DFT results

[DFT (r2SCAN)] tetragonal ZnFeTa2 (P4/mmm, tetragonal): elastic stiffness coefficient c13 = 146.4 GPa, elastic stiffness coefficient c33 = 248.4 GPa, elastic stiffness coefficient c44 = 103.5 GPa, Poisson's ratio from the Hill-averaged bulk and shear moduli = 0.315, vL (polycrystal) = 4.761 km s⁻¹, transverse wave speed cT in a polycrystalline solid = 2.474 km s⁻¹
[DFT-PBEsol] Zn4NiMnGa2 (P4/mmm) (remark: not the ground state): softest optical mode frequency at q = 0 (negative if unstable) = -96.98 1/cm
[DFT-PBEsol] rhombohedral ordered Zr0.5Ti0.5PdSi (R3m, rhombohedral): volume = 17.3 Å3/atom
[TPSS] trigonal Cd2SrAs2 (P-3m1, trigonal): volume = 26.2 Å3/atom
[optPBE-vdW] FeCdGa5 (Ama2): enthalpy of formation = 0.04 eV/atom
[DFT (r2SCAN)] Cd5ZnSSe5 (P3m1): volume = 27.3 Å3/atom
[mBEEF] hexagonal AlW4GeC2 (P-6m2, hexagonal): density of states N(E) averaged over approximately EF ± 0.2 eV = 0.537 states/eV per atom
[RS-DDH] orthorhombic silicon(IV) sulfide (Ibam, orthorhombic), biaxially strained by -4.5% in the (010) plane (remark: doubtful: the result may owe much to the strain of another method's geometry): 50th-percentile optical transition energy = 9.601 eV
[DFT (r2SCAN)] trigonal ordered Al0.5Ga0.5Sb0.75As0.25 (P3m1, trigonal): calculated min. direct gap = 0.395 eV
[hybrid DFT (HSE06)] monoclinic Nb3Bi4LiO14 (C2/c, monoclinic), strained +1.5% in shear between [001] and [010]: calculated min. direct gap = 4.207 eV, mh* (harmonic average over directions) = 1.169 m0, strain energy = 0.494 meV atom⁻¹, shear component of the stress tensor = 0.785 GPa [observed: unstrained Nb3Bi4LiO14 (C2/c): band gap 3.0 eV (UV-visible spectra)]
[RS-DDH] triclinic CH8N4O4Te (P-1, triclinic), biaxially strained by -1% in the (100) plane: calculated min. direct gap = 6.187 eV
[hybrid DFT (HSE06)] ZrScZn4 (P63mc): enthalpy of formation = -0.28 eV/atom
[optB88-vdW] Ba2Mo3O8 (C2/m): calculated band gap = 0.00 eV
[DFT (r2SCAN)] tetragonal Ga2CuAuLa (P4/nmm, tetragonal), under biaxial strain of +1% in the (001) plane, other dimensions fixed (remark: doubtful): strain energy = 2.493 meV atom⁻¹
[DFT (LDA)] YSn2 (Cmcm), +2.4% biaxial strain in the (001) plane: calculated band gap = 0.00 eV
[SG4] Sn4CdS4Te (I4/m): enthalpy of formation = -0.38 eV/atom